First-principles data

formula & symmetry & system & theory & remark & result & experiment \\
\hline
β′-AgZn & Pm$\bar{3}$m & - & CHGNet 0.3.0 (machine-learned potential) & - & compression modulus 84 GPa & - \\
ordered Na$_{0.75}$Li$_{0.25}$FeO$_2$ & P1 & - & PBE & - & a-axis length 5.356 Å; lattice parameter b 5.670 Å; c-axis length 6.944 Å; density ρ 3.365 g/cm³; average nearest-neighbor distance 1.952 Å & - \\
Ti$_5$ZrN$_6$ & C2/m & (001)-plane biaxial strain: -1% & PBE & - & electronic density of states near the Fermi level (within about 0.4 eV) 0.416 states/eV per atom; strain energy per atom 3.736 meV per atom; mean in-plane stress σ$_∥$ (positive = tensile) -6.106 GPa & - \\
SbVTe4 & P-6m2 & - & LDA & doubtful: it includes the strain energy of another functional's geometry & enthalpy of formation -0.06 eV/atom & - \\
ScLaZnO$_4$ & I4mm & - & HSE06 & - & computed minimum direct band gap 3.325 eV & - \\
ordered Zn$_{0.5}$Cd$_{0.5}$Cu$_2$O$_3$ & Cm & - & PBEsol & - & atomic volume 11.5 Å^3/atom & - \\
Ga3B2As4Sb & R3m & +2% biaxial strain in the (0001) plane & PW91 & - & computed energy gap 0.00 eV & - \\
gallium phosphide & R$\bar{3}$m & (11$\bar{2}$0)-plane biaxial strain: -1% & PBEsol & without LO-TO splitting & highest optical phonon frequency at Γ 469 cm-1 & unstrained GaP (F-43m): highest zone-centre phonon 366 cm⁻¹ (300 K, infrared reflectivity) \\
titanium dioxide & Fd$\bar{3}$m & (001)-plane biaxial strain: +2.4% & PBE+U & - & electron effective mass m* 1.19 mₑ & unstrained TiO2 (anatase, I41/amd): electron mass 1 m_e (approximate) \\
B2 RuAl & Pm-3m & -2.4% biaxial strain in the (001) plane & WC & - & electronic density of states near the Fermi level (within about 0.2 eV) 0.736 states/eV per atom; Fermi-surface average of v$_F$ 5.828 10⁵ m/s & - \\
In2AgZn & Fm-3m & - & RPBE & - & electronic density of states near the Fermi level (within about 0.2 eV) 0.405 states/eV per atom; Fermi-surface average of v$_F$ 13.85 10⁵ m/s & - \\
zinc blende hafnium carbide & F$\bar{4}$3m & under uniaxial strain of +2.4% in the [111] direction & MS2 & - & strain energy per atom 4.762 meV per atom; uniaxial stress (tension positive) 4.320 GPa & - \\
MgSn5O6 & P4mm & - & rev-vdW-DF2 & - & atomic volume 17.9 Å^3/atom & - \\
Bi$_3$Sb$_5$ & R3m & - & MACE-MPA-0 (machine-learned potential) & - & elastic stiffness constant C$_{44}$ 14.16 GPa; VRH Poisson's ratio 0.330; polycrystalline longitudinal sound velocity 2.591 km/s; transverse elastic wave velocity in the polycrystal 1.304 km/s; θ$_D$^el 134.1 K & - \\
Hf$_3$N$_2$O$_3$ & Cmcm & under uniaxial strain of -2.25% in the [100] direction & PBEsol & - & computed energy gap 3.27 eV & - \\
Mg$_2$PCl & R3m & - & SCAN & - & computed minimum direct band gap 0.648 eV & - \\
ordered Zr$_{0.5}$Hf$_{0.5}$O$_2$ & P$\bar{4}$m2 & using the ZrTiO$_4$ cell parameters & PBE & doubtful & direction-averaged hole mass m$_h$ (harmonic mean) 1.216 mₑ & - \\
Al$_5$Ni$_3$Co$_2$ & Cmmm & - & PET-OMat-S (machine-learned potential) & - & compression modulus 163 GPa & - \\
ZnGa2PbO6 & P-6m2 & - & PBE & doubtful & electronic density of states near the Fermi level (within about 0.2 eV) 0.190 states/eV per atom & - \\
Ga3BP3Sb & Pmm2 & - & LDA & - & density ρ 4.744 g/cm³; average nearest-neighbor distance 2.261 Å; a-axis length 3.721 Å; lattice parameter b 3.772 Å; c-axis length 10.84 Å; mean B-site bond distance (CN = 4) 2.198 Å & - \\
NbScGe$_2$ & Pmn2$_1$ & (100)-plane biaxial strain: +0.75% & PBE & - & distance from Sc to its farthest first-shell neighbor 3.102 Å; strain component in the direction normal to (100) -0.647 % & - \\
titanium orthosilicate & P$\bar{3}$m1 & pressurized to 2 GPa & LDA & - & computed energy gap 3.21 eV & - \\
Co3NiSi8 & Cmmm & - & BLYP & - & electronic density of states near the Fermi level (within about 0.4 eV) 0.272 states/eV per atom & - \\
OsSi & Pm-3m & - & PBE+SOC & doubtful & electronic density of states near the Fermi level (within about 0.2 eV) 0.122 states/eV per atom & - \\
B$_3$N$_2$P & Imm2 & - & r²SCAN & - & computed energy gap 0.97 eV & - \\
CsCl-type ruthenium monosilicide & - & - & MACE-MPA-0 (machine-learned potential) & - & compression modulus 308 GPa & - \\
Mn$_3$Ge & Pm$\bar{3}$m & - & PBE+rVV10L & doubtful: it includes the strain energy of another functional's geometry & enthalpy of formation -0.06 eV/atom & - \\
AlSiGeNbO$_8$ & I$\bar{4}$m2 & - & MACE-MPA-0 (machine-learned potential) & - & elastic stiffness constant C$_{11}$ 300.0 GPa; elastic stiffness constant C$_{12}$ 155.3 GPa; elastic stiffness constant C$_{13}$ 147.9 GPa; elastic stiffness constant C$_{33}$ 404.5 GPa; elastic stiffness constant C$_{44}$ -36.10 GPa & - \\
ordered Hf$_{0.5}$Ti$_{0.5}$WSi$_2$ & Pm & - & r²SCAN & - & electronic density of states near the Fermi level (within about 0.2 eV) 0.282 states/eV per atom & - \\
CoCs$_2$SiO$_4$ & Cmc2$_1$ & FM ordering & PBEsol & - & a-axis length 5.780 Å; lattice parameter b 12.34 Å; c-axis length 8.074 Å; density ρ 4.809 g/cm³; average nearest-neighbor distance 2.020 Å & CoCs2SiO4 (Cmc21): a = 5.825, b = 12.433, c = 8.157 Å (diffraction, on the paper's own axes) \\
InBPSb & R3m & - & PBE & - & atomic volume 22.3 Å^3/atom & - \\
PbNiRbO$_4$ & Pnma & - & r²SCAN & - & maximum site-projected spin moment 1.800 μB & - \\